Calculated properties

AlHf3N2 [P63/mmc] | r2SCAN meta-GGA | states at Fermi level with spin-orbit coupling 0.30 per eV per atom | cohesive energy with spin-orbit coupling 6.62 eV/atom
IrSn3S8 [R-3m, #166] | r2SCAN+rVV10 | energy of formation -0.48 eV/atom
BaAc2BeS5 [I4/mcm] | r2SCAN meta-GGA | mean Bader basin volume (Ba) 26.7 Å³ | mean Bader basin volume (Be) 2.0 Å³ | mean Bader basin volume (Ac) 23.4 Å³ | mean Bader basin volume (S) 29.3 Å³
Y(BH4)3 [Fm-3c] | r2SCAN+SOC | valence spin splitting 0.00 meV | valence spin splitting coefficient α 0.00 eV Å | conduction split off energy 0.038 eV | conduction spin splitting 0.00 meV | conduction spin splitting coefficient α 0.00 eV Å
Cs2LiCaBr5 [Cmc21] | r2SCAN+rVV10 | field gradient Vzz (Li) 0.105 ×10²¹ V/m² | field gradient's asymmetry (Li) 0.58 | quadrupole coupling size (Li) 0.102 MHz | highest NQR line (Li) 0.054 MHz | field gradient Vzz (Ca) -1.56 ×10²¹ V/m² | field gradient's asymmetry (Ca) 0.99
PtNaCsCl6 [P312, #149] | r2SCAN+rVV10 | mean electron mass 7.70 m_e
Sn6Ru4Mg [I-42m, #121] | r2SCAN meta-GGA | theoretical band gap 0.00 eV
Ga2PtPd2Rh [Pmc21, #26] | r2SCAN meta-GGA | states at the Fermi level 0.38 per eV per atom
Al2Ir2NiCrV2 [P-4m2, #115] | r2SCAN meta-GGA | field gradient Vzz (Al) -0.77 ×10²¹ V/m² | field gradient's asymmetry (Al) 0.57 | quadrupole coupling size (Al) 2.74 MHz | highest NQR line (Al) 0.778 MHz
Pt6AuIn [P4/mmm] | r2SCAN meta-GGA | colour CIELAB (L*) 85 | colour CIELAB (a*) -2 | colour CIELAB (b*) 5 | colour CIELAB (C*) 6
Am2RbSbS8 [Cm, #8] | r2SCAN+rVV10 | states at Fermi level with spin-orbit coupling 0.29 per eV per atom
HoTbTl2Se4 [P2/m, #10] | r2SCAN+rVV10 | mean electron mass 0.85 m_e
CoRu4Al5 [P4/mmm] | r2SCAN meta-GGA | nearest neighbours (Co–Al) 2.52 Å | nearest neighbours (Ru–Al) 2.56 Å
Pt8LaCaB2 [P6/mmm, #191] | r2SCAN meta-GGA | field gradient Vzz (Ca) 2.20 ×10²¹ V/m² | field gradient's asymmetry (Ca) 0.00 | quadrupole coupling size (Ca) 2.17 MHz | highest NQR line (Ca) 0.465 MHz | field gradient Vzz (La) 16.1 ×10²¹ V/m² | field gradient's asymmetry (La) 0.00
CrB-type VB | r2SCAN meta-GGA | volume 9.0 Å³/atom; vs lab value: volume = 9.16 Å³/atom (295 K, diffraction)
SnBi [C2/m] | r2SCAN+rVV10 | absorption of a small sphere in water (400 to 700 nm) 6.4 μm²/μm³ | absorption of a small sphere in water (700 to 1350 nm) 1.4 μm²/μm³
AuCuTiHf [P4mm, #99] | r2SCAN meta-GGA | unscreened plasma energy of free electrons 4.25 eV | least unscreened plasma energy over polarisations 3.49 eV | lowest plasmon 12.43 eV | sunlight absorbed by an opaque piece 45 % | daylight through a 10 nm film 15 % | width of hyperbolic range 0.00 eV
IrRuFe [Imm2, #44] | r2SCAN meta-GGA | mean Bader charge (Fe) 0.59 e | mean Bader charge (Ru) -0.02 e | mean Bader charge (Ir) -0.57 e
Tl2Cu3AsF12 [R-3m, #166] | r2SCAN+rVV10 | net moment 0.11 μB/atom
NiAs2F12 [P-1, #2] | HSE06 hybrid DFT | theoretical least direct gap 6.29 eV
SnSe2 [Ibam, #72] | r2SCAN+rVV10 | mean electron mass 0.53 m_e; vs lab value: SnSe2 (trigonal, P-3m1): electron mass = 0.4 m_e
ZnBaOS [P3m1, #156] | r2SCAN shifted to the HSE06 gap | refractive index at long wavelengths 2.12 | electronic permittivity 4.47 | refractive index at 589 nm 2.19 | birefringence at long wavelengths 0.178 | birefringence at 589 nm 0.217 | Abbe number 19
Cr4GaMnS8 [F-43m, #216] | r2SCAN meta-GGA | shear modulus 39.3 GPa | Young's modulus 102 GPa | Poisson ratio 0.30 | density 3.84 g/cm³ | hydrostatic bulk modulus 84.8 GPa | universal anisotropy index 0.24
Cu6Si [R-3m, #166] | r2SCAN meta-GGA | resistivity times mean free path along worst axis 9.54 ×10⁻¹⁶ Ω m²